Computed values

## M-type hexaferrite strontium ferrite
r²SCAN+D4 results
formation energy: -1.82 eV/atom

## tetratitanium heptoxide (Ti4O7) [P-1, no. 2]
MS2 results
formation energy: -3.12 eV/atom
experiment: formation enthalpy -3404.5 kJ/mol (single crystal, 298.15 K, 3rd law equilibria)

## Cd4As2Br3 [Pa-3, no. 205]
vdW-DF3-opt2 results
formation energy: -0.48 eV/atom

## delta-niobium mononitride
r²SCAN+D3 results
formation energy: -1.17 eV/atom
experiment: NbN (phase not stated): formation enthalpy -236.4 kJ/mol (298.15 K)

## Ta4AlC3 MAX phase
revPBE results
formation energy: -0.49 eV/atom

## braunite (Mn7SiO12)
rev-vdW-DF2 results
formation energy: -1.94 eV/atom
experiment: formation enthalpy -4261 kJ/mol (braunite, powder, 298.15 K, phase equilibrium with third-law analysis)

## KOs2O6 [Fd-3m]
revPBE results
formation energy: -1.08 eV/atom

## PtHg [P4/mmm]
HSE06, corrected for spin-orbit coupling results
formation energy: -0.13 eV/atom

## gold trichloride (AuCl3) [P21/c, no. 14]
r²SCAN+D3 results
formation energy: -0.44 eV/atom
experiment: formation enthalpy -115 kJ/mol (298 K)

## MnWO4 [P2/c]
r²SCAN+D3 results
remark: D3 may have made this false
formation energy: -2.33 eV/atom
experiment: formation enthalpy -1305.8 kJ/mol, or -2.2556 eV/atom (monoclinic, 298 K)

## tetraiodosilane (SiI4) [Pa-3, no. 205]
r²SCANh results
formation energy: -0.46 eV/atom
experiment: formation enthalpy -189.5 kJ/mol (298 K)

## rock-salt cobalt monoxide [Fm-3m, no. 225]
MS2 results
formation energy: -0.83 eV/atom
experiment: formation enthalpy -239.3 kJ/mol (cubic, 298 K)

## α-germanium monoselenide [Pnma, no. 62]
BLYP results
remark: it relaxed far from the starting structure
formation energy: -0.25 eV/atom
experiment: formation enthalpy -50.3 kJ/mol (298.15 K)

## CsLiSO4 [Pnma]
optB86b-vdW results
formation energy: -2.01 eV/atom

## Nb2AlC MAX phase
PBE results
formation energy: -0.54 eV/atom

## thallium arsenic selenide (Tl3AsSe3) [R3m, no. 160]
vdW-DF-cx results
formation energy: -0.28 eV/atom

## In2Te3 [Imm2]
LAK results
formation energy: -0.49 eV/atom
experiment: In2Te3 (cubic, F-43m): formation enthalpy -191.6 kJ/mol, or -0.3972 eV/atom (298 K)

## Hf3Si2 [P4/mbm]
PBE results
formation energy: -0.80 eV/atom

## half-Heusler DyNiSb
rVV10 results
formation energy: -0.84 eV/atom

## argyrodite-type Ag7AsS6
rVV10 results
formation energy: -0.08 eV/atom
experiment: formation enthalpy -201.9 kJ/mol (powder, 298 K, EMF with solid electrolyte)

## AlB2-type zirconium diboride
r2SCAN results
formation energy: -1.07 eV/atom
experiment: formation enthalpy -322.6 kJ/mol (C32, 298 K)

## Ru2Ge3 [P-4c2]
r²SCAN-L results
formation energy: -0.27 eV/atom

## wolframite-type magnesium tungsten oxide [P2/c, no. 13]
revPBE+D3 results
formation energy: -2.37 eV/atom
experiment: formation enthalpy -1517 kJ/mol (298 K, Kubaschewski's thermochemical tables)

## A15 V3Sn [Pm-3n, no. 223]
PBEsol results
formation energy: -0.10 eV/atom
experiment: formation enthalpy -66.9 kJ/mol (cubic, 298 K)

## corundum (aluminum oxide)
vdW-DF-cx results
formation energy: -3.18 eV/atom
experiment: formation enthalpy -399.09 kcal/mol (corundum (α), 298 K)

## bismuth thiophosphate (BiPS4) [Ibca, no. 73]
HSE06 results
formation energy: -0.33 eV/atom

## 2H-MoSe2 [P63/mmc]
revPBE+D3 results
formation energy: -0.68 eV/atom
experiment: formation enthalpy -0.8091 eV/atom (powder, 298.15 K, fluorine-combustion calorimetry)

## Cd4P2I3 [Pbca, no. 61]
revPBE+D3 results
formation energy: -0.30 eV/atom

## europium oxysulfate (Eu2O2(SO4)) [C2/c, no. 15]
RPBE results
formation energy: -2.12 eV/atom

## ReO3-type scandium trifluoride
PBE+D3 results
formation energy: -3.96 eV/atom
experiment: formation enthalpy -1629.2 kJ/mol (298 K)

## K2Ce(PO4)2 [I41/amd, no. 141]
PBE0 results
formation energy: -2.68 eV/atom

## V2CAs MAX phase
SCAN results
formation energy: -0.61 eV/atom